Task: estimate the LDA result for wurtzite zinc monoxide (10-10) (P6<sub>3</sub>mc, No. 186) (8.4 Å film).
Answer: VBM depth below vacuum 6.20 eV
As measured, it has an ionisation energy of 8 eV ((10-10) face).

Q: What does PBE give for tetragonal strontium hafnium oxide (1 0 0) (11.6 Å film)?
A: The VBM depth below vacuum is 5.95 eV.

Q: What does PBE0@PBE give for orthorhombic zinc monoantimonide (0 1 0) (Pbca, No. 61) (3.8 Å film)?
A: The VBM depth below vacuum is 5.33 eV.

Q: What does LDA give for rutile-type silicon(IV) oxide (0 0 1) (8.1 Å film)?
A: The VBM depth below vacuum is 6.93 eV.
Measurements on SiO2 (amorphous) find an ionisation energy of 9.4 eV.

Q: What does PBE give for ordered Sn<sub>0.25</sub>Si<sub>0.75</sub> (11-20) (R3m, No. 160) (8.1 Å film, hydrogen-capped)?
A: The VBM depth below vacuum is 4.70 eV.

Q: What does optB88-vdW give for ordered AlAs<sub>0.5</sub>Sb<sub>0.5</sub> (11-20) (R3m, No. 160) (10.5 Å film)?
A: The VBM depth below vacuum is 5.21 eV.

Task: estimate the PBE result for ordered Ge<sub>0.5</sub>Si<sub>0.5</sub>O<sub>2</sub> (1 0 0) (P-42<sub>1</sub>m, No. 113) (4.4 Å film).
Answer: VBM depth below vacuum 7.86 eV

Task: estimate the LDA result for a nanosheet of Mo<sub>2</sub>SSe<sub>2</sub>Te (P2<sub>1</sub>/m, No. 11) (2 layers).
Answer: VBM depth below vacuum 5.50 eV